| crystal | symmetry | theory | V/N [Å³ per atom] | experiment |
|---|---|---|---|---|
| spinel Sn3N4 | Fd-3m | r2SCAN+rVV10 | 13 | - |
| KCa$_6$O$_6$(O$_2$) | P2$_1$/c | r2SCAN | 14 | - |
| cesium copper indium telluride (Cs$_2$Cu$_3$InTe$_4$) | C2/c | r2SCAN+rVV10 | 30 | - |
| lithium gallium telluride (LiGaTe$_2$) | R32 | r2SCAN+rVV10 | 37 | - |
| yttrium hafnium nitride (YHf$_6$N$_9$) | R-3 | r2SCANh | 14 | - |
| NaSrSiTe$_3$ | C2/m | r2SCAN | 35 | - |
| Ba$_2$Mg(BO$_3$)$_2$ | R-3m | r2SCAN+rVV10 | 12 | volume 12.38 Å³/atom (diffraction) |
| Li2SrRuSi | P4/nmm | r2SCAN | 23 | - |